Simulation summary

Within PET-OMat-S (machine-learned potential), Ni3Pd (Pmm2) is found to have a Hill shear modulus of 62.37 GPa, an E$_{Hill}$ of 168.4 GPa, a Poisson's ratio (Voigt–Reuss–Hill average) of 0.350, an aggregate compressional wave velocity V$_P$ of 5.280 km s⁻¹, a polycrystalline transverse sound velocity of 2.535 km s⁻¹ and an elastic-constant Debye temperature T$_D$ of 369.8 K.
CdHgAsBr (P3m1) was studied in DFT (LDA), where its density of states N(E) averaged over approximately E$_F$ ± 0.2 eV equals 0.129 states/eV per atom.
L10 AuCu (P4/mmm) was studied in DFT-PBEsol, where its c-axis resistivity–mean free path product equals 8.612 10⁻¹⁶ Ω m².
Mo1 S4 Ta1 (P$\bar{3}$m1) (+1.6% biaxial strain parallel to (10$\bar{1}$0), zero out-of-plane strain) was studied in DFT (LDA), where its density of states N(E) averaged over approximately E$_F$ ± 0.4 eV equals 0.320 states/eV per atom.
Mn1 Pd1 (P4/mmm) was studied in DFT-PBE (remark: doubtful: it includes the strain energy of another functional's geometry), where its formation energy from the elements equals -0.3 eV per atom.
When unstrained Al2S3 (P61) is measured, the band gap is 4.1 eV. Al2S3 (R-3c) (+3% biaxial strain in the (0001) plane) was studied in TASK, where its theoretical bandgap energy equals 3.8 eV.
As measured, unstrained K2NaAlF6 (Fm-3m) has a highest zone-centre phonon of 590 cm⁻¹ (infrared band). Within DFT-PBEsol, K2NaAlF6 (Fm-3m) (-1.5% biaxial strain in the (111) plane) (remark: without LO-TO splitting) is found to have a maximum zone-center phonon frequency (no LO-TO splitting) of 586 cm-1.
Experiment gives GeSe (Pnma) at ambient pressure a volume of 22.57 Å³/atom (diffraction). rock-salt GeSe (Fm-3m) (at 3 GPa) was studied in r2SCAN+rVV10, where its mean atomic volume equals 21 A^3/atom.
Within DFT-PBE, Be1 Li1 P1 (P4/nmm) ((001)-plane biaxial strain: +1.5%) is found to have a theoretical minimum vertical band gap of 1.574 eV.
Within AM05, Ag2 In2 Sb1 (Cm) is found to have a formation energy from the elements of 0.1 eV per atom.
Within vdW-DF2, IrRhCo2 (R-3m) is found to have a magnetic moment of 1.2 μB/atom.
Within DFT-r2SCAN, Al1 As4 B3 (Amm2) is found to have an effective mass of electrons of 0.32 mₑ.
ordered W$_{0.75}$Mo$_{0.25}$Se$_2$ (P$\bar{6}$m2) (lattice parameters set to W$_3$MoS$_8$ values) was studied in HSE06@PBE, where its theoretical minimum vertical band gap equals 1.806 eV.
Within DFT-r2SCAN, ordered Ga$_{0.75}$Al$_{0.25}$Sb (P3m1) is found to have a mean atomic volume of 29 A^3/atom.
Within DFT-PBE, L12 Ag3Au (Pm-3m) (on the lattice of Ag3In) is found to have a theoretical bandgap energy of 0.0 eV.
sodium lanthanum oxide (NaLaO$_2$) (R$\bar{3}$m) was studied in MS2, where its harmonic mean of the directional hole effective masses equals 1.187 mₑ.